First-principles data

Calculations on Ti₃Pd₅ (P4/mmm) ((110) biaxial strain, ε = +1.6%) with DFT (PBEsol) yield a volume of 15.3 Å³ per atom.

With PET-OMat-S (machine-learned potential), we obtain for HfCo₃ (Pm-3m) a volume of 12.7 Å³ per atom.

With r²SCAN+D3(BJ), we obtain for WMoSSe₃ (P3m1) a volume of 19.8 Å³ per atom.

With vdW-DF3-opt2, we obtain for Sr₃Al₂SnGe (Imm2) a volume of 29.4 Å³ per atom.

Calculations on GaAsO4 (I-4) with PBEsol+U yield a volume of 15.8 Å³ per atom. Experiment gives GaAsO4 (P3121) a volume of 13.63 Å³/atom (293 K, diffraction).

Calculations on YAlCO (P6₃mc) with TPSSh yield a volume of 13.4 Å³ per atom.

With HSE06 hybrid DFT, we obtain for Cd₂GaBiO₆ (R3) a volume of 12.1 Å³ per atom.

Calculations on Cd₂B (P-3m1) with SevenNet-0 (machine-learned potential) (remark: doubtful: it relaxed to a cell whose proportions differ from the given one's by over 8%) yield a volume of 17.1 Å³ per atom.

With OFR2, we obtain for AuAg₄In (P3m1) a volume of 17.8 Å³ per atom.

Calculations on Nb₂CoAl₈ (P4/mmm) with OFR2 yield a volume of 15.2 Å³ per atom.

With DFT (PBEsol), we obtain for Sr₄GeTeI₂ (P2/m) a volume of 37.0 Å³ per atom.

Calculations on HfCo2In (Fm-3m) with SevenNet-l3i5 (machine-learned potential) yield a volume of 15.2 Å³ per atom.

With r2SCAN meta-GGA, we obtain for AgCu₈ (I4/mmm) a volume of 12.1 Å³ per atom.

Calculations on Ca6S5Te (C2/m) with HSE06 hybrid DFT yield a volume of 24.6 Å³ per atom.

Calculations on silver aluminium diselenide (P-4m2) ((001) biaxial strain, ε = +2.4%) with MACE-MPA-0+D3(BJ) (machine-learned potential) yield a volume of 24.7 Å³ per atom. Experimentally, unstrained AgAlSe2 (I-42d) has a volume of 23.83 Å³/atom (diffraction).

With r²SCAN+D3(BJ)-ATM, we obtain for InB₃Sb₂As₂ (Amm2) ((001) biaxial strain, ε = -4.5%) a volume of 18.1 Å³ per atom.